Computed values

crystal & space group & case & method & remark & calculated smallest valence-to-conduction band gap at the same k-point [eV] & observed \\
\hline
Al1 Ga1 N2 & P3m1 & (11$\bar{2}$0) surface plane, slab thickness = 6.3 Å & DFT (PBE) & - & 2.160 & - \\
I1 P1 Zn2 & P3m1 & - & PBE0@PBE & - & 2.473 & - \\
O3 Zn1 Zr1 & R3c & - & DFT-LDA & - & 3.851 & - \\
hexagonal diamond (C) & - & (10$\bar{1}$1) surface plane, H-passivated thin film, t = 12.5 Å & HSE06@PBE & - & 2.896 & bulk C (diamond, Fd-3m): smallest direct gap 7.12 eV (onset of direct absorption, natural diamond, optical absorption) \\
C2 Ge1 O4 Si3 & C2 & nanosheet, 1 ML & PBE+D3(BJ) & - & 2.315 & - \\
Si3 Sn1 & R3m & (11$\bar{2}$0) surface plane, H-passivated thin film, t = 10.2 Å & HSEsol & - & 1.537 & - \\
O4 Ti1 Zr1 & Pmc2$_{1}$ & (110) surface plane, slab thickness = 10.7 Å & DFT (PBE) & - & 3.156 & bulk O4 Ti1 Zr1 (alloy, Pbcn): band gap 3.65 eV (diffuse reflectance at room temperature) \\
Al1 As1 & - & (110) slab, approximately 10 Å thick, with Sb on the outermost As sites & PBE0@PBE & - & 2.300 & - \\
Ge1 O4 Si1 & P2$_{1}$/c & (001) surface plane, slab thickness = 7.0 Å & DFT (PBE) & - & 2.986 & - \\
GeBi2Te4 & R-3m & sheet, 2 layers & HSE06 hybrid DFT & - & 0.989 & bulk GeBi2Te4 (R-3m): band gap 0.18 eV \\
Mg1 O2 Zn1 & Pmc2$_{1}$ & (010) surface plane, slab thickness = 5.6 Å & DFT (PBEsol) & - & 2.081 & Mg1 O2 Zn1 (alloy, P63mc): band gap 4.5 eV (film) \\
HfO2 & P42/nmc & - & rSCAN & - & 5.325 & HfO2 (monoclinic, P21/c): smallest direct gap 5.61 eV (powder, 300 K, diffuse reflectance) \\
α-PbF$_{2}$ & - & - & PBE0@PBE & - & 6.548 & PbF2 (cubic, Fm-3m): band gap 5.0 eV \\
Al5NP4 & Imm2 & - & HSE06@PBE & - & 1.324 & - \\
wurtzite CdTe & - & (10$\bar{1}$0) surface plane, slab thickness = 4.0 Å & HSE06@PBE & - & 2.374 & CdTe (P63mc): band gap 1.47 eV (film, UV-Vis absorption) \\
CsI3 & Pnma & (001) surface, 15.7 Å film & DFT (PBE) & - & 1.969 & bulk CsI3 (Pnma): band gap 1.79 eV (single crystal) \\
galena (PbS) & - & (001) surface plane, slab thickness = 8.9 Å & DFT (PBEsol) & - & 0.869 & bulk PbS (rocksalt, Fm-3m): smallest direct gap 0.41 eV (300 K) \\
N1 Nb1 & I4$_{1}$md & (110) surface plane, slab thickness = 7.2 Å & HSE06@PBE & - & 0.455 & - \\
Ba1 Hg1 O2 & R$\bar{3}$m & - & PBEsol+D3(BJ) & - & 2.962 & - \\
Bi1 Sb1 Se2 Te1 & R3m & nanosheet, 1 ML & HSE06@PBE & - & 1.548 & bulk Bi1 Sb1 Se2 Te1 (tetradymite solid solution, R-3m): band gap 0.3 eV (77 K, scanning tunneling spectroscopy) \\
HfZrO4 & - & (001) film, about 8 Å thick ({101} on the underlying tetragonal axes), with Se for the outermost O & HSE06@PBE & - & 2.638 & - \\
Hf1 Se1 Si1 & P4/nmm & (100) surface plane, slab thickness = 7.2 Å & DFT-LDA & doubtful: the gap is so narrow that the bands may be crossed or inverted & 0.093 & - \\
Cd2 S1 Se2 Zn1 & I$\bar{4}$m2 & (100) surface plane, slab thickness = 10.5 Å & PBE+D3 & - & 1.413 & - \\
Al2 As1 In1 P2 & P3m1 & (11$\bar{2}$0) surface plane, slab thickness = 4.0 Å & HSE06@PBE & - & 2.830 & - \\
ZnSn2O5 & Cmcm & - & HSE06@PBE & - & 2.709 & - \\
In1 N6 Sc5 & C2/m & (100) surface plane, slab thickness = 14.3 Å & DFT (PBE) & - & 0.145 & - \\
Li1 Sb1 Se2 & P2$_{1}$/m & (010) surface plane, slab thickness = 8.6 Å & revPBE+D3(BJ) & - & 0.553 & - \\
thenardite (Na$_{2}$SO$_{4}$) & Fddd & (010) surface plane, slab thickness = 7.3 Å & HSE03 & - & 5.613 & - \\
Bi3 Sb1 Te6 & Cm & - & r2SCAN+rVV10 & - & 0.325 & - \\
gamma-InSe & - & nanosheet, 1 ML & PBE+D3 & - & 1.690 & bulk InSe (rhombohedral, R3m): smallest direct gap 1.35 eV \\
beta-Si3N4 & P63/m & (0001) surface, 5.8 Å film & DFT (PBE) & - & 2.337 & bulk Si3N4 (γ, spinel, Fd-3m): band gap 5.05 eV (direct) \\
Hf1 O4 Ti1 & P2$_{1}$ & (001) surface plane, slab thickness = 5.0 Å & DFT-LDA & - & 2.707 & - \\